Simulation summary

Crystal	Space group	System	Functional	Result	measured
orthorhombic Cu1 O4 Pd3	Cmmm	temperature: 300	HSE06	share of the heat-carrying phonons' scattering that is by four-phonon collisions at 300 K by the Boltzmann equation in HSE06 7.0 %; free path beyond which half of the heat is carried at 300 K by the Boltzmann equation in HSE06 202.9 nm; rise in the lattice thermal conductivity in HSE06 at 300 K with one isotope of each element 10.7 %	-
RuBe3	P21/c	(101) surface	r2SCAN	work function 4.85 eV	-
AlH3	R-3c	-	r2SCAN	volume 8.3 Å³ per atom	AlH3 (Pnnm): volume = 9.52 Å³/atom (293 K, diffraction)
tetragonal Al1 Fe1 Nb1 Ru1	P4/nmm	-	r2SCAN	shear modulus 139 GPa; Young's modulus 348 GPa	-